DFT results

chalcopyrite ZnSnP₂
functional: BEEF-vdW
K_0: 63 GPa
measured: bulk modulus 69.4 GPa (chalcopyrite, 298 K)

ferroelectric LiNbO₃ (R3c)
functional: PBE0
K_0: 116 GPa
measured: bulk modulus 115.4 GPa (single crystal, 298 K, constant E, Reuss value from measured single-crystal elastic constants)

hauerite (MnS2) (Pa-3)
functional: rVV10
K_0: 130 GPa
measured: bulk modulus 76 GPa (hauerite, powder, isothermal, static compression)

huntite-type GdFe₃(BO₃)₄
functional: PBE+U, Reuss's bound, as under hydrostatic pressure
K_0: 151 GPa

FeAl (Pm-3m)
functional: PET-OMat, Reuss's bound at 300 K, on a structure that the potential relaxed and DFT didn't
K_0: 160 GPa
measured: bulk modulus 138 GPa (298 K, isothermal)

tetragonal Li₂B₄O₇ (I4₁cd)
functional: PBE+D3, Reuss's bound, as under hydrostatic pressure
K_0: 35 GPa

CsCl-type CsBr (Pm3̄m)
functional: DFT-LDA
K_0: 21 GPa
measured: bulk modulus 16 GPa (cubic, polycrystal, 293 K)

B2 TiCo (Pm3̄m)
functional: B3LYP
K_0: 144 GPa
measured: bulk modulus 154 GPa

zircon-type ErVO₄
functional: vdW-DF3-opt2
K_0: 145 GPa
measured: bulk modulus 134 GPa (single crystal, single-crystal XRD in helium)

franklinite (ZnFe₂O₄)
functional: r2SCAN meta-GGA
K_0: 185 GPa
measured: bulk modulus 174 GPa (powder, synchrotron X-ray diffraction in He or Ne)

orthorhombic Ba₂YCu₄O₈ (Cmmm)
functional: rVV10
K_0: 110 GPa
measured: bulk modulus 108.4 GPa (powder, synchrotron X-ray diffraction in helium at room temperature)

chalcopyrite CuGaSe2 (I-42d)
functional: vdW-DF2
K_0: 46 GPa
measured: bulk modulus 71 GPa (chalcopyrite)